1. Be16BC7 (P4/mmm): r2SCAN r2SCAN resistivity of a square wire of width 8 nm at 300 K, including any spin-orbit correction 43.2 μΩ cm, Drude relaxation time at 300 K (r2SCAN, with any spin-orbit correction) 14.0 fs, ρph(77 K) from Ziman's formula (r2SCAN, with any SOC correction) 2.28 μΩ cm, plasma energy ħω_p calculated with r2SCAN, including any SOC shift 2.70 eV, temperature coefficient of resistivity (TCR) due to electron-phonon scattering at 300 K 0.523 % per K, ratio of worst-direction to best-direction resistivity in r2SCAN, after any SOC correction 45.23
2. AlB2 (aluminum boride) (I41/amd): r2SCAN, from the Fermi surface direction-averaged plasma frequency 7.85 eV
3. ScSbO4 (I-4m2), (100) surface: r2SCAN surface energy γ 1.19 J m-2
4. Be2Al3BS8 (P-4): time-dependent r2SCAN position of the main maximum of −Im(1/ε) in TD-DFT 20.1 eV
5. NaCa2Ga2N2H (I4/mmm): r2SCAN calculated Eg 0.00 eV
6. Y2Bi12O14(TeO3)4Te2S (Fmm2): HSE06 calculated Eg 1.31 eV
7. PoO(SeO3) (Pmc21): HSE06, on the structure from r2SCAN+rVV10, of the electrons alone, at long wavelengths birefringence at the HSE06 level 0.124, HSE06 refractive index 2.164
8. CuAu-ordered CuAlSe2: r2SCAN+rVV10 atomic volume 21.3 Å³/atom; vs experiment: CuAlSe2 (I-42d): volume 21.54 Å³/atom (diffraction)